DFT results

DFT (r2SCAN) gives Rh3Zn2Sb (#164) (ε_[11-20] = +2%, uniaxial) a density of states within about 0.2 eV of the Fermi level of 0.515 states/eV per atom, an energy relative to the unstrained cell of 2.997 meV/atom and a uniaxial stress, positive in tension of 3.383 GPa. hybrid DFT (HSE06) gives Al3P2As (#119) ((001) biaxial strain, ε = +2%) a computed band gap of 2.01 eV. AM05 predicts that Hf3TiRh4Bi4 (#215) has a lowest optical phonon at the zone centre (negative if imaginary) of 70.63 cm⁻¹ and a birefringence (extraordinary less ordinary index) of 0.000. PET-OMat-S (machine-learned potential) predicts that Sr2Ca2P2S (#139) has a lowest optical phonon at the zone centre (negative if imaginary) of -65.33 cm⁻¹. DFT (PBEsol) predicts that Mg3Sc4Ti (#123) has an energy of formation of 0.00 eV/atom. DFT (r2SCAN) predicts that ScAgCd2 (#225) has a density of states within about 0.2 eV of the Fermi level of 0.430 states/eV per atom and a mean Fermi velocity of 5.874 10⁵ m/s. PET-OMat-S (machine-learned potential) predicts that NaCu3TiS4 (#215) has a shear modulus (Hill average) of 18.22 GPa, a Young's modulus (Hill average) of 49.19 GPa, an elastic constant C11 of 90.57 GPa, an elastic constant C12 of 36.48 GPa, an elastic constant C44 of 13.92 GPa and a Poisson's ratio (Hill average) of 0.350. PET-OMat-S (machine-learned potential) gives AgCu3Ga2 (#156) an energy of formation of 0.03 eV/atom. v2-sregTM predicts that Nb3Co2In3 (#189) has a net moment of 0.26 μB/atom. DFT (LDA) predicts that LaAgZnSb2 (#156) has a computed band gap of 0.00 eV. MACE-MPA-0 (machine-learned potential) predicts that Sr6S5Se (#12) has an energy of formation of -2.14 eV/atom. DFT (PBEsol) gives Pb2GeSn (#25) (at p = 4.5 GPa) a density of states within about 0.2 eV of the Fermi level of 0.208 states/eV per atom. r2SCAN+SOC predicts that NaAgBr6 (#148) has an energy of formation of -0.47 eV/atom. DFT (r2SCAN) gives Cu2YGaS4 (#82) a lowest optical phonon at the zone centre (negative if imaginary) of 63.51 cm⁻¹. hybrid DFT (HSE06) predicts that Ta2NbMoP4 (#25) (remark: doubtful: it includes the strain energy of another functional's geometry) has an energy of formation of -1.02 eV/atom. PET-OMAD-S (machine-learned potential) gives Mg3BN3 (P4/mmm) (at 5 GPa) a shear modulus (Hill average) of 66.12 GPa, a Young's modulus (Hill average) of 170.1 GPa, an elastic constant C11 of 293.5 GPa, an elastic constant C12 of 53.31 GPa, an elastic constant C13 of 61.81 GPa and an elastic constant C33 of 256.7 GPa. hybrid DFT (HSE06) gives Pb3GeSSe3 (#8) a computed band gap of 0.99 eV. hybrid DFT (HSE06) predicts that BaMnSO (#11) has a volume of 20.4 Å³/atom. DFT (PBEsol) gives Ru4GeSi3 (#146) (at p = 2 GPa) (remark: without LO-TO splitting) a top optical phonon of 440 cm-1. DFT (LDA) gives KRb3Br4F4 (Amm2) a computed band gap of 1.89 eV. DFT (r2SCAN) predicts that SrMg2PtPb (#42) has a density of states within about 0.4 eV of the Fermi level of 0.545 states/eV per atom and a highest zone-centre vibration of the computed cell of 273.6 cm⁻¹. DFT (r2SCAN) gives MgHgZnS3 (P3m1) a volume of 22.6 Å³/atom. Experimentally, unstrained La2O3 (Ia-3) has a volume of 18.62 Å³/atom (diffraction). DFT (r2SCAN) predicts that A-type La2O3 (ε_[1-100] = -1.5%, uniaxial) has a volume of 16.4 Å³/atom. DFT (PBEsol) gives Sc3In2AlN6 (#10) (remark: doubtful) a mean electronic relative permittivity of 10.28 and a long-wavelength refractive index (mean over directions) of 3.206. hybrid DFT (HSE06) gives Pd (#166) (remark: doubtful: it includes the strain energy of another functional's geometry) an energy relative to the fcc structure of 39.27 meV/atom. DFT (PBEsol) gives Ca2Ag3 (#164) a density of states within about 0.2 eV of the Fermi level of 0.524 states/eV per atom, a Drude plasma energy (mean over directions) of 4.811 eV, a Drude plasma energy (in the basal plane) of 4.928 eV, a Drude plasma energy (along c) of 4.569 eV, a resistivity times mean free path, ρλ (mean over directions) of 14.56 10⁻¹⁶ Ω m² and a resistivity times mean free path, ρλ (in the basal plane) of 14.36 10⁻¹⁶ Ω m². hybrid DFT (HSE06) predicts that Pt3SSe2Te3 (P3m1) has a computed band gap of 0.00 eV. TASK predicts that K5AuI4 (#139) has a mean electron mass of 0.78 m_e. hybrid DFT (HSE06) predicts that MgCdSn2P4 (#82) (remark: doubtful: it includes the strain energy of another functional's geometry) has an energy of formation of -0.27 eV/atom. hybrid DFT (HSE06) predicts that Ba2CaPbTe4 (#10) has a computed smallest direct gap of 2.569 eV. evGW0@PBEsol gives GaNbO4 (#82) (ε_[110] = -1%, uniaxial) a computed smallest direct gap of 7.323 eV. SG4 gives KCuS (#187) a hole mass (harmonic mean over directions) of 0.403 m_e, a shear modulus (Hill average) of 28.80 GPa, a Young's modulus (Hill average) of 71.84 GPa, an elastic constant C11 of 124.0 GPa and an elastic constant C12 of 47.26 GPa.